DFT results

Co2PdSe4 (cobalt palladium selenide) (space group P-1) (C2/m ordering) was studied in DFT (r2SCAN), where its mean atomic volume equals 18 Å3/atom.
CaLa2Ni4Ga2 intermetallic (space group C2/m) was studied in DFT (r2SCAN), where its shortest Ga–neighbor distance in the first coordination shell equals 2.377 Å and its maximum distance from Ga to its first-shell neighbors equals 2.529 Å.
Within MACE-MPA-0 (machine-learned potential), La2Cu2ZnCd intermetallic (space group P-3m1) is found to have an elastic tensor component C44 of 18.10 GPa, a polycrystalline Poisson's ratio ν (Hill average) of 0.355, a longitudinal wave velocity of the polycrystalline aggregate of 3.233 km s⁻¹, a polycrystalline shear wave velocity of 1.534 km s⁻¹ and a Debye temperature Θ_D from the average sound velocity of 179.9 K.
CoCu5 intermetallic (space group Cmmm) (external pressure of 5 GPa) was studied in hybrid DFT (HSE06), where its density of states N(E) averaged over approximately E_F ± 0.2 eV equals 0.239 states/eV per atom, its degree of spin polarisation around E_F equals -0.18 % and its largest local spin magnetic moment μ_spin equals 1.979 μB.
BaRhIrSn2 intermetallic (space group I-4m2) (+2.4% equibiaxial strain in (100), other strain components zero) was studied in DFT (r2SCAN), where its theoretical VBM–CBM gap equals 0.0 eV.
Within mBEEF, Nb2TaAl intermetallic (space group P4/mmm) is found to have an E_f of -0.2 eV/atom.
CaLa3Pt2Si2 (space group P1) was studied in SevenNet-l3i5 (machine-learned potential), where its mean atomic volume equals 25 Å3/atom.
CdScPdNi intermetallic (space group P-43m) was studied in DFT (r2SCAN), where its E_f equals -0.5 eV/atom.
Within PET-OMat-S (machine-learned potential), Sr5CaMg4 intermetallic (space group P4/mmm) is found to have a Hill-averaged shear modulus G_H of 10.05 GPa, a Hill Young's modulus E_H of 24.98 GPa, an elastic tensor component C11 of 25.83 GPa, an elastic tensor component C12 of 11.54 GPa, an elastic tensor component C13 of 12.97 GPa and an elastic tensor component C33 of 19.75 GPa.
Within r²SCAN+D3(BJ), C12H4I4O2S4 (space group P-1) (external pressure of 3 GPa) is found to have a mean atomic volume of 15 Å3/atom. As measured, C12H4I4O2S4 (P-1) at ambient pressure has a volume of 17.76 Å³/atom (300 K, diffraction).
Within BEEF-vdW, PtFe6Ni7 (space group P4/mmm) (at 6 GPa) is found to have a degree of spin polarisation around E_F of -46.77 % and a largest local spin magnetic moment μ_spin of 2.662 μB.
Within SCAN+rVV10, Fe6InSb (iron indium antimonide) (space group P4/mmm) is found to have a net magnetic moment μ of 2.0 μ_B/atom.
Pb2Bi2S5 (lead bismuth sulfide) (space group P3m1) (P3m1 ordered phase, 21% dissimilar pairs) was studied in PET-OMAD-S (machine-learned potential) (remark: doubtful: it includes the strain energy of another functional's geometry), where its energy difference ΔE with respect to the P-3m1 arrangement having 29% dissimilar-atom pairs equals 58.37 meV per atom.
Within DFT (r2SCAN), ZnNbF6 (zinc niobium fluoride) (space group Fm-3m) (biaxial ε_∥ = -1%, (001) plane) is found to have a strain energy E_s of 2.693 meV per atom and an average in-plane stress (tensile positive) of -2.425 GPa.
Within DFT (PBEsol), FePt5 intermetallic (space group C2/m) is found to have a shortest Fe–neighbor distance in the first coordination shell of 2.680 Å and a maximum distance from Fe to its first-shell neighbors of 2.739 Å.
Within hybrid DFT (HSE06), Nb4Co3Ni3Cu2 (space group Pm) (-0.8% biaxial strain in the (001) plane) is found to have a strain energy E_s of 2.046 meV per atom and an average in-plane stress (tensile positive) of -2.979 GPa.